Computed values

| formula | space group | case | method | remark | calculated Eg [eV] | experiment |
|---|---|---|---|---|---|---|
| monoclinic CrRh2 | #8 | - | DFT-HSE06 | - | 0.00 | - |
| monoclinic Ti4Mo3 | #8 | -2% biaxial strain in the (010) plane | DFT-HSE06 | - | 0.00 | - |
| monoclinic Sc3GaAl4N8 | #8 | +1% biaxial strain in the (010) plane | DFT-HSE06 | - | 4.35 | - |
| tetragonal CoAl2 | #139 | on the lattice of RuAl2 | DFT-HSE06 | - | 0.00 | - |
| monoclinic Mg2SnCdSe4 | #12 | - | DFT-r2SCAN | - | 0.56 | - |
| trigonal ZrPt3Se5Te3 | #156 | +2.25% shear strain between [11-20] and [1-100] | DFT-HSE06 | - | 0.00 | - |
| tetragonal C2HgN2 | #122 | - | MN12-SX | - | 6.43 | - |
| triclinic C10H8Br2F2N2Pd | #2 | at 1 GPa | HSEsol | - | 3.56 | - |
| vacancy-ordered double perovskite Rb2TeCl6 | Fm-3m | - | SCAN | - | 2.64 | optical gap = 2.38 eV (300 K, diffuse reflectance) |
| triclinic C9H7N5 | #2 | at 3 GPa | GW (G0W0@r2SCAN) | - | 5.86 | - |
| hexagonal YZnSn | #194 | -0.5% biaxial strain in the (0001) plane | DFT-HSE06 | - | 0.00 | - |
| orthorhombic Na2NiS2 | #72 | - | DFT-PBEsol | not the ground state | 0.00 | - |
| cubic LiAg2F4 | #227 | - | DFT-HSE06 | - | 0.00 | - |
| rhombohedral ZnCrF6 | #148 | - | DFT-HSE06 | - | 3.16 | - |
| monoclinic Cu2MgSnS2Se2 | #5 | - | DFT-r2SCAN | - | 0.44 | - |
| tetragonal MgLaYAl | #131 | - | DFT-HSE06 | - | 0.00 | - |
| rhombohedral MgCdHg2Se4 | #160 | - | DFT-PBEsol | - | 0.00 | - |
| RuB | P-6m2 | -0.8% uniaxial strain along [11-20] | OFR2 | - | 0.00 | - |
| tetragonal Ba2CuFeO3S | #129 | -3.6% biaxial strain in the (100) plane, other dimensions held | mBEEF | - | 0.00 | - |
| tetragonal Rb2CaMgSb2 | #115 | +1% uniaxial strain along [001], other dimensions held | GW (G0W0@PBEsol) | - | 1.78 | - |
| monoclinic HfSnS4 | #12 | -3% biaxial strain in the (100) plane | rev-vdW-DF2 | doubtful: the gap is so narrow that the bands may be crossed or inverted | 0.02 | - |
| triclinic C7H5NO5 | #2 | -0.75% biaxial strain in the (001) plane | r2SCAN+D3(BJ) | - | 2.67 | - |
| Mn2AlB2 MAB phase | - | +2.4% biaxial strain in the (001) plane, other dimensions held | r2SCAN+rVV10 | - | 0.00 | unstrained Mn2AlB2 (Cmmm): band gap = 0 eV (metallic, no gap) |
| hexagonal EuNi2Ga | #194 | - | HISS | - | 0.00 | - |
| orthorhombic LaCrC2 | #38 | at 8 GPa | DFT-HSE06 | - | 0.00 | - |
| orthorhombic Nb4WCr3N4 | #38 | +1% uniaxial strain along [100] | DFT-PBEsol | - | 0.00 | - |
| tetragonal Rb2ZrBr5Cl | #107 | - | DFT-HSE06 | - | 3.95 | - |
| orthorhombic TaTiMn4B2 | #38 | +2.4% uniaxial strain along [100], other dimensions held | SOGGA | - | 0.00 | - |
| tetragonal Au4Ga | #121 | - | r2SCAN+D4 | - | 0.00 | - |
| monoclinic Al5GaNP3As2 | #6 | - | DFT-HSE06 | - | 0.86 | - |
| monoclinic C2H12Ga2N2 | #14 | +2.25% shear strain between [001] and [010] | rMS-RPBEl | - | 5.37 | - |
| triclinic C9H9NO2 | #2 | -2.4% biaxial strain in the (001) plane | DD-RSH-CAM | - | 5.56 | - |